| Formula | Space group | Functional | Result | expt. |
|---|---|---|---|---|
| rhombohedral double perovskite TaBiBa2O6 | - | GW (G0W0@r²SCAN) | calculated energy band gap 4.0 eV | TaBiBa2O6 (R-3): band gap 3.2 eV (film, 40 nm, optical absorption) |
| triclinic C17H14Cl2O3 | P-1 | r²SCAN+rVV10 | electron effective mass m* 11.00 m0 | - |